DFT results

Ti2PbC MAX phase; DFT-PBEsol; computed band gap: 0.00 eV
tetragonal ZrNi4As2 (P42/mnm); DFT-r2SCAN; computed band gap: 0.00 eV
trigonal CaThI6 (P-31c); r2SCAN+rVV10; computed band gap: 3.37 eV
monoclinic Ga2Se5 (C2/m); DFT-HSE06; computed band gap: 1.74 eV
trigonal CaSb4Te7 (P-3m1); DFT-HSE06; computed band gap: 0.76 eV
rhombohedral perovskite BiAlO3; r2SCANh; computed band gap: 4.21 eV
hexagonal DyPdIn (P-62m); DFT-r2SCAN (remark: 4f levels left out); computed band gap: 0.00 eV
trigonal TeSe (P3121); DFT-HSE06; computed band gap: 0.70 eV [experiment: Se0.5Te0.5 (alloy, P3121): optical gap = 0.75 eV (approximate, nominal composition, optical absorption)]
X2-Lu2SiO5 (C2/c); DFT-HSE06; computed band gap: 6.25 eV [experiment: optical gap = 6.6 eV (8 K)]
trigonal TiNb3Al2C2 (P3m1); DFT-r2SCAN; computed band gap: 0.00 eV
monoclinic C14S4F8 (P21/c); GW (G₀W₀@r2SCAN); computed band gap: 4.51 eV
monoclinic Ti2SnO6 (C2/m); DFT-HSE06; computed band gap: 3.96 eV
orthorhombic hafnium carbodiimide (Hf(CN2)2) (Pbcn); DFT-HSE06; computed band gap: 4.11 eV
orthorhombic elemental iodine; DFT-HSE06; computed band gap: 1.68 eV [experiment: band gap = 1.3 eV]
Sr4Sb2O (I4/mmm); DFT-HSE06; computed band gap: 1.87 eV
monoclinic silver fluosilicate (Ag2SiF6) (C2/m); TASK; computed band gap: 4.58 eV
tetragonal BeCdSi2As4 (I-4); DD-RSH-CAM with spin-orbit coupling; computed band gap: 1.70 eV
rhombohedral ordered Hg0.2Cd0.8S (R3m); HSE06+D3; computed band gap: 1.58 eV
trigonal Sb4As2Se3 (P-3m1); optB86b-vdW; computed band gap: 0.00 eV
cubic NaAu3O4 (Pm-3n); DFT-HSE06; computed band gap: 0.00 eV
trigonal CaCd2As2 (P-3m1); G0W0 with spin-orbit coupling; computed band gap: 1.00 eV
monoclinic C6H5N3 (P21/c); DFT-HSE06; computed band gap: 4.71 eV
hexagonal iron(III) selenite (Fe2(SeO3)3) (P63/m); DFT-HSE06; computed band gap: 3.65 eV
orthorhombic Y2MnS4 (Cmc21); DFT-HSE06; computed band gap: 2.07 eV
orthorhombic RbSm2Ag3Se5 (Cmcm); DFT-HSE06 (remark: 4f levels left out); computed band gap: 1.99 eV
tetragonal ordered Mg0.5Hg0.5Se (I-42d); GW (G₀W₀@HSE06); computed band gap: 2.22 eV
tetragonal TaMo2O6 (P42/mnm); DFT-r2SCAN; computed band gap: 0.00 eV
KSCN (Pbcm); DFT-HSE06; computed band gap: 5.25 eV
MgCoGe2O6 (C2/c); r2SCAN+U; computed band gap: 2.49 eV
parawollastonite (monocalcium silicate) (P21/c); DFT-HSE06; computed band gap: 6.71 eV
hexagonal Sr3AlN3 (P63/m); GW (G₀W₀@HSE06); computed band gap: 1.78 eV
Ca3Hf2O7 (Cmcm); DFT-HSE06; computed band gap: 5.44 eV